DFT results

optB86b-vdW run on tetragonal MgLa2Si2 (P4/mbm) finished: density of states within about 0.4 eV of the Fermi energy = 0.433 states/eV per atom
HSE06 hybrid DFT run on Mg3Y3AgCuZn (P3), Al substituting for Zn, 1 in 6 finished: density of states within about 0.4 eV of the Fermi energy = 0.668 states/eV per atom
r2SCAN+SOC run on tetragonal Pd2Au (I4/mmm), neutral Au on the Pd site, 27-atom cell finished: density of states within about 0.4 eV of the Fermi energy = 1.048 states/eV per atom
rev-vdW-DF2 run on Ta2Ni2GeSi (Pmc21) finished: density of states within about 0.4 eV of the Fermi energy = 0.560 states/eV per atom
DFT (PBEsol) run on tetragonal SrCuPtGe2 (I-4m2), substitutional Bi on the Ge site, 1 in 10 finished: density of states within about 0.4 eV of the Fermi energy = 0.408 states/eV per atom
DFT (PBEsol) run on Ta2V2CN3 (P3m1), neutral H interstitial, 32-atom cell finished: density of states within about 0.4 eV of the Fermi energy = 0.600 states/eV per atom
DFT (PBEsol) run on rhombohedral La3ScO (R-3m), substitutional S on the O site, 1 in 7 finished: density of states within about 0.4 eV of the Fermi energy = 1.058 states/eV per atom
DFT (PBEsol) run on double perovskite Ba2NiOsO6 finished: density of states within about 0.4 eV of the Fermi energy = 0.511 states/eV per atom, DOS spin polarization near EF = 35.28 %, max. atomic spin moment ms = 1.599 μB; vs experiment: ordered moment = 2.13 μB (for Ni, 5 K, neutron powder diffraction in 45 kOe)
r2SCAN meta-GGA run on trigonal Pt5SSe4Te5 (P3m1), neutral Te vacancy (site 4 of 5), 45-atom cell finished: density of states within about 0.4 eV of the Fermi energy = 0.335 states/eV per atom
DFT-LDA run on Ti5Ga2N3 (R-3m), Sn substituting for Ti (site 3 of 3), 20% Sn finished: density of states within about 0.4 eV of the Fermi energy = 0.382 states/eV per atom
r2SCAN+SOC run on tetragonal Ba2Al (I4/mmm) finished: density of states within about 0.4 eV of the Fermi energy = 0.840 states/eV per atom
DFT-LDA run on triclinic Mg3In2Sn3 (P-1), substitutional Al on the In site, 1 in 8 finished: density of states within about 0.4 eV of the Fermi energy = 0.408 states/eV per atom
HSEsol run on rhombohedral Au3AgZn4 (R-3m), neutral Au vacancy (14-fold site), 32-atom cell finished: density of states within about 0.4 eV of the Fermi energy = 0.219 states/eV per atom
r2SCAN meta-GGA run on Nb3WSi2C6 (P3m1), neutral C vacancy (site 5 of 6), 36-atom cell finished: density of states within about 0.4 eV of the Fermi energy = 0.417 states/eV per atom
SG4 run on cubic Fr2KAgF6 (Fm-3m) finished: density of states within about 0.4 eV of the Fermi energy = 0.554 states/eV per atom
r2SCAN meta-GGA run on orthorhombic Hf3TiN (Amm2) finished: density of states within about 0.4 eV of the Fermi energy = 0.631 states/eV per atom
r2SCAN meta-GGA run on V2Sn3S10 (C2/m) finished: density of states within about 0.4 eV of the Fermi energy = 0.271 states/eV per atom, DOS spin polarization near EF = 68.23 %, max. atomic spin moment ms = 1.088 μB
HSE03 run on tetragonal Ti3Sb (I4/mcm) finished: density of states within about 0.4 eV of the Fermi energy = 0.804 states/eV per atom
HISS run on La2Rh4Ga3Al (P-4m2) finished: density of states within about 0.4 eV of the Fermi energy = 0.400 states/eV per atom
DFT (PBEsol) run on tetragonal Ru2Al3 (I4/mmm), substitutional Fe on the Al site (next to 6 Al and 8 Ru), 1 in 15 finished: density of states within about 0.4 eV of the Fermi energy = 0.342 states/eV per atom, DOS spin polarization near EF = 0.21 %, total spin magnetic moment of the cell = 2.617 μB, max. atomic spin moment ms = 2.619 μB
DFT-LDA run on L21 TiCu2Al, substitutional Si on the Al site, 1 in 8 finished: density of states within about 0.4 eV of the Fermi energy = 0.498 states/eV per atom
optB88-vdW run on hexagonal Y2Rh3Si (P63/mmc) finished: density of states within about 0.4 eV of the Fermi energy = 0.520 states/eV per atom
MS0 run on orthorhombic Au13Ag3 (Amm2), neutral Au vacancy (site 1 of 7), 32-atom cell finished: density of states within about 0.4 eV of the Fermi energy = 0.275 states/eV per atom
HSE06 hybrid DFT run on monoclinic Cu2SnTe3 (Cm), substitutional Se on the Te site (next to 3 Cu and 1 Sn), 1 in 15 finished: density of states within about 0.4 eV of the Fermi energy = 0.043 states/eV per atom
HISS run on monoclinic Ag3SbTe4 (C2/m), neutral Ag on the Te site (next to 4 Ag and 2 Sb), 24-atom cell finished: density of states within about 0.4 eV of the Fermi energy = 0.327 states/eV per atom
rVV10 run on hexagonal NbSe2 (niobium diselenide) (P63/mmc), substitutional Pt on the Nb site (site 2 of 2), 1 in 16 finished: density of states within about 0.4 eV of the Fermi energy = 0.557 states/eV per atom
HSE03 run on tetragonal Ba2Zn4InGe3 (P-4m2), substitutional Si on the In site, 1 in 4 finished: density of states within about 0.4 eV of the Fermi energy = 0.243 states/eV per atom
DFT-LDA run on hexagonal YRuP (P-62m), substitutional Au on the Ru site, 1 in 9 finished: density of states within about 0.4 eV of the Fermi energy = 0.422 states/eV per atom
OFR2 run on G-phase MnAl12, substitutional Sb on the Mn site, 1 in 4 finished: density of states within about 0.4 eV of the Fermi energy = 0.395 states/eV per atom
r2SCAN meta-GGA run on cubic Gd4RhIn (F-43m), substitutional Ge on the In site, 1 in 4 finished: density of states within about 0.4 eV of the Fermi energy = 0.820 states/eV per atom, DOS spin polarization near EF = 14.04 %, total spin magnetic moment of the cell = 120.3 μB, max. atomic spin moment ms = 7.495 μB
DFT (PBEsol) run on Ta4NbIr5 (P4/mmm), Ti substituting for Ta (site 2 of 2), 1 in 16 finished: density of states within about 0.4 eV of the Fermi energy = 0.781 states/eV per atom
HISS run on Zr8C4O3 (C2/m), neutral C vacancy (site 1 of 3), 30-atom cell finished: density of states within about 0.4 eV of the Fermi energy = 0.318 states/eV per atom